DFT results

* orthorhombic Cs2TlI3 (Immm): mTASK (remark: doubtful) reciprocal of the direction-averaged inverse hole effective mass 1.813 mₑ
* orthorhombic Sc2Zn5In (Amm2): PBEsol N(E) within ~0.2 eV of E_F 0.467 states/eV per atom
* NiAs-type MgTe (P63/mmc), +4.5% biaxial strain in the (0001) plane: TASK calculated minimum direct band gap 3.048 eV; vs expt.: unstrained MgTe (F-43m): band gap 3.6 eV
* Ti2InN (R3m), -1.5% biaxial strain in the (11-20) plane: LDA calculated band gap E_g 0.00 eV; vs expt.: unstrained Ti2InN (Cr2AlC type, P63/mmc): band gap 0 eV (a metal, no gap)
* PbS (P63mc): rev-vdW-DF2 average volume per atom 29.4 Å³/atom; vs expt.: PbS (Fm-3m): volume 26.06 Å³/atom (250 K, diffraction)
* orthorhombic AlO (Imm2), on the lattice of GaO: r²SCAN-L reciprocal of the direction-averaged inverse hole effective mass 1.325 mₑ
* hexagonal TiSe2 (P63mc): LDA N(E) within ~0.2 eV of E_F 0.354 states/eV per atom
* chalcopyrite ZnGeAs2, at 0.5 GPa: PBEsol bulk modulus B 71 GPa
* Ba3OS2 (P-3m1), P3m1 order with 17% unlike pairs: LDA (remark: doubtful: it includes the strain energy of another functional's geometry) enthalpy of formation -2.35 eV per atom
* stannite Cu2ZnSiS4 (I-42m), +1.6% biaxial strain in the (110) plane: PBEsol average volume per atom 17.9 Å³/atom; vs expt.: unstrained Cu2ZnSiS4 (Pmn21): volume 18.26 Å³/atom (296 K, diffraction)
* monoclinic ordered ZrI2Br0.5Cl0.5 (Pm), at 1.5 GPa: r²SCAN+D3(BJ) (remark: doubtful: the gap is so narrow that the bands may be crossed or inverted) calculated band gap E_g 0.12 eV
* tetragonal Fe5CoSi2 (P-4m2): PBEsol+DMFT largest long-lived d-shell local moment in the paramagnetic state 2.344 μB, largest instantaneous d-electron local moment 2.608 μB
* Ga5P2AsSb2 (I-4m2): r2SCAN effective mass of electrons 0.07 mₑ
* CrFe3Te4 (P-43m), -3% biaxial strain in the (001) plane, other dimensions held: PBEsol N(E) within ~0.2 eV of E_F 1.340 states/eV per atom, DOS spin polarization near E_F -28.24 %, maximum site-projected spin moment 1.835 μB, magnetocrystalline anisotropy energy (positive for an easy axis) 0.010 meV/atom, magnetocrystalline anisotropy constant K (K > 0 for an easy axis) 0.073 MJ/m³, m_L (most magnetic element) 0.111 μB
* orthorhombic Ba2LaAcO4Cl2 (Amm2): PBEsol absorption edge at α = 10 μm⁻¹ 4.614 eV, optical reflectance for 589 nm light 12.80 %, refractive index at 589 nm 2.114, optical constant k at λ = 589 nm 0.000, refractive index at 193 nm 2.557, optical constant k at λ = 193 nm 0.938
* trigonal Mn3NbZn8 (P3m1): PBEsol+DMFT largest long-lived d-shell local moment in the paramagnetic state 3.594 μB, largest instantaneous d-electron local moment 3.697 μB